{"compound": "orthorhombic silicon disulfide", "space_group": "Ibam", "system": "uniaxial strain ∥ [100]: +3%, transverse dimensions constant", "method": "rVV10", "remark": "without LO-TO splitting", "maximum zone-center phonon frequency (no LO-TO splitting) [1/cm]": 589, "measured": "unstrained SiS2 (bulk chain structure of edge-sharing tetrahedra, Ibam): highest zone-centre phonon = 630 cm⁻¹ (Raman)"}
{"compound": "monoclinic Li2CrInO4", "space_group": "C2/m", "method": "PBEsol+DMFT", "largest local d moment surviving at long times in the paramagnet [Bohr magnetons]": 2.926, "maximum short-time (τ = 0) d-shell moment [Bohr magnetons]": 3.063}
{"compound": "hexagonal NaBC", "space_group": "P63/mmc", "method": "HSEsol", "threshold energy for strong absorption (10 per micrometer) [eV]": 2.120, "reflectance at 589 nm [%]": 32.95, "refractive index at 589 nm": 3.649, "absorption index k at 589 nm": 0.397, "refractive index at 193 nm": 2.091, "absorption index k at 193 nm": 0.270}
{"compound": "Zr5Ni3", "space_group": "P4/mmm", "method": "HSE06 hybrid DFT", "calculated E_gap [eV]": 0.0}
{"compound": "Sn4CdS3Se2", "space_group": "I4mm", "system": "on the lattice of Pb4CdS3Se2", "method": "GGA-PBEsol", "electronic density of states near the Fermi level (within about 0.2 eV) [states/eV per atom]": 0.042}
{"compound": "orthorhombic GeC3", "space_group": "Imm2", "method": "GFN1-xTB (tight binding)", "volume per atom [Å³/atom]": 9}
{"compound": "D019 Fe3Sn", "space_group": "P63/mmc", "system": "sheared by +1.8% between the [11-20] and [0001] axes", "method": "GGA-PBEsol", "net magnetic moment μ [Bohr magnetons per atom]": 1.6, "measured": "Fe3Sn (P63/mmc): net moment = 1.7 μB/atom (at 2 K, by SQUID magnetometry, on a single crystal)"}
{"compound": "hexagonal RbScTe2", "space_group": "P63/mmc", "system": "(0001) in-plane biaxial strain of +1.6%, no out-of-plane cell relaxation", "method": "MS2", "strain energy [meV atom⁻¹]": 3.439, "average in-plane stress (tensile positive) [GPa]": 1.129}
{"compound": "AgAsO3", "space_group": "C2/m", "method": "HSE06 hybrid DFT", "calculated smallest direct gap [eV]": 1.956}
{"compound": "YZrP2", "space_group": "P4/mmm", "method": "GGA-PBEsol", "θD from elastic constants [K]": 466.3}
{"compound": "rhombohedral K2PbGeBr6", "space_group": "R3", "method": "MS-B86bl", "volume per atom [Å³/atom]": 41}
{"compound": "monoclinic In3Pt2", "space_group": "C2/m", "method": "r2SCAN meta-GGA", "electronic density of states near the Fermi level (within about 0.4 eV) [states/eV per atom]": 0.218, "highest zone-center phonon frequency of the computed cell [1/cm]": 186.9}